Q: What does vdW-DF-cx give for hafnium indium carbide MAX phase?
A: The lattice constant a is 3.296 Å and the lattice constant c is 14.706 Å.
In experiments on it, a = 3.308 Å (powder, X-ray diffraction).

Q: What does SCAN give for orthorhombic Ag2NbP2S8 in Pnma?
A: The lattice constant a is 12.320 Å, the lattice constant b is 26.600 Å and the lattice constant c is 6.788 Å.
In experiments on it, a = 12.219, b = 26.372, c = 6.752 Å (diffraction, on the paper's own axes).

Q: What does vdW-DF-cx give for Li2Pd3B in P4332?
A: The lattice constant a is 6.760 Å.
Experiment gives it a = 6.753 Å.

Q: What does DFT-PBEsol give for ceria (CeO2) in Fm-3m?
A: The lattice constant a is 5.398 Å.
In experiments on it, a = 5.409 Å (powder, minor phase in V-Ti-Cr-Fe alloy, XRD Rietveld refinement).

Task: estimate the DFT-PBEsol result for rock-salt YS in Fm-3m.
Answer: lattice constant a 5.459 Å
Experimentally, it has a = 5.5 Å (NaCl structure).

Q: What does r2SCAN+D4 give for rock-salt sodium fluoride in Fm-3m?
A: The lattice constant a is 4.586 Å.
Experimentally, NaF (Fm-3m) has a = 4.62 Å (298 K, x-ray diffraction).

Task: estimate the revPBE+D3 result for cubic Laves phase LaAl2 in Fd-3m.
Answer: lattice constant a 7.997 Å
In the lab, it shows a = 8.149 Å (powder XRD).

Q: What does RPBE give for tetragonal barium peroxide in I4/mmm?
A: The lattice constant a is 3.877 Å and the lattice constant c is 7.133 Å.
Experiment gives it a = 3.815, c = 6.851 Å (tetragonal CaC2 type, 298 K).

Task: estimate the AM05 result for Nb3Au in Pm-3n.
Answer: lattice constant a 5.169 Å
When it is measured, a = 5.203 Å (A15, arc-melted, annealed in vacuum 1 week at 1400 C).

Task: estimate the DFT-r2SCAN result for CaC2-type lanthanum dicarbide.
Answer: lattice constant a 3.967 Å and lattice constant c 6.589 Å
In experiments on LaC2 (I4/mmm), a = 3.934, c = 6.572 Å (CaC2 type, 297 K, neutron diffraction).

Q: What does LAK give for NaNO2 in Imm2?
A: The lattice constant a is 3.414 Å, the lattice constant b is 5.340 Å and the lattice constant c is 5.458 Å.
Experimentally, it has a = 3.502, b = 5.379, c = 5.521 Å (30 K, diffraction, on the paper's own axes).

Q: What does optB88-vdW give for TlInP2Se6 in P-1?
A: The lattice constant a is 6.548 Å, the lattice constant b is 7.621 Å, the lattice constant c is 12.287 Å, the cell angle α is 100.08 degrees, the cell angle β is 93.82 degrees and the cell angle γ is 114.03 degrees.